DFT results

- ordered SbSeI0.5Cl0.5 in No. 12: r2SCAN+rVV10 enthalpy of formation -0.53 eV/atom
- Bi3SbO2S4 in Cm: r2SCAN enthalpy of formation -0.70 eV/atom
- RbNaMgO2 in No. 15: r2SCAN enthalpy of formation -1.93 eV/atom
- SrPtAl in No. 189: PBEsol enthalpy of formation -0.75 eV/atom
- Mo2RhAg in No. 47: LDA (remark: doubtful: it includes the strain energy of another functional's geometry) enthalpy of formation 0.18 eV/atom
- TaMo3C2N2 in No. 156: PBEsol enthalpy of formation -0.44 eV/atom
- VAuGa in P-62m: MACE-MPA-0 (machine-learned potential) (remark: not the ground state; doubtful: it relaxed to a cell whose proportions differ from the given one's by over 8%) enthalpy of formation -0.03 eV/atom
- ordered Ta0.8Nb0.2W in No. 123: WC enthalpy of formation -0.10 eV/atom
- LaMnGa in No. 129: SevenNet-0 (machine-learned potential) (remark: not the ground state) enthalpy of formation -0.27 eV/atom
- TiIrAgGa in No. 216: HSE06 (remark: doubtful: it includes the strain energy of another functional's geometry) enthalpy of formation -0.43 eV/atom
- Ti2Ag in No. 139: rVV10 enthalpy of formation -0.05 eV/atom [measured: formation enthalpy = -6.901 kJ/mol (powder, direct synthesis calorimetry)]
- In2HfBr6 in No. 12: LDA (remark: doubtful: it includes the strain energy of another functional's geometry) enthalpy of formation -1.46 eV/atom
- MnAlGe in No. 62: SCAN (remark: doubtful: it includes the strain energy of another functional's geometry) enthalpy of formation -0.15 eV/atom
- AuGeTe4 in No. 12: LDA (remark: doubtful: it includes the strain energy of another functional's geometry) enthalpy of formation -0.05 eV/atom
- BeCd3Se2Te2 in No. 5: PBEsol enthalpy of formation -0.48 eV/atom
- NaAlNH in No. 186: LDA (remark: doubtful: it includes the strain energy of another functional's geometry) enthalpy of formation -0.89 eV/atom
- RbBa2TlI6 in R3: optB86b-vdW (remark: doubtful: it includes the strain energy of another functional's geometry) enthalpy of formation -1.78 eV/atom
- ScHfSn in No. 129: HSE06 enthalpy of formation -0.57 eV/atom
- Fe2CoGe in No. 123: r2SCAN+rVV10 enthalpy of formation -0.07 eV/atom
- K3RbBeSb2 in No. 160: r2SCAN+D3(BJ) enthalpy of formation -0.48 eV/atom
- Ti3Ir2NiAl3 in No. 189: PBEsol enthalpy of formation -0.79 eV/atom
- PdAuCu in I4mm: r2SCAN enthalpy of formation -0.12 eV/atom
- ordered Cs0.5K0.5NaTe in No. 99: r2SCAN enthalpy of formation -1.21 eV/atom
- chalcopyrite LiInSe2: PBEsol enthalpy of formation -0.84 eV/atom
- HfTa2C3 in No. 71: MS2 (remark: doubtful: it includes the strain energy of another functional's geometry) enthalpy of formation -0.74 eV/atom
- TaS in No. 194: RPA@r2SCAN enthalpy of formation -0.90 eV/atom
- ordered GeS1.5Se0.5 in No. 164: r2SCAN+D3(BJ) enthalpy of formation -0.31 eV/atom
- TaMo3CN in No. 44: PET-OMAD-S (machine-learned potential) enthalpy of formation -0.40 eV/atom
- BaCuGe3 in No. 107: LDA (remark: doubtful: it includes the strain energy of another functional's geometry) enthalpy of formation -0.41 eV/atom
- Ti3Al5 in No. 123: r2SCAN enthalpy of formation -0.33 eV/atom
- Nb3Ni2 in No. 139: HSE06 enthalpy of formation -0.08 eV/atom
- SrZnAl2O5 in C2: r2SCAN+D4 enthalpy of formation -2.77 eV/atom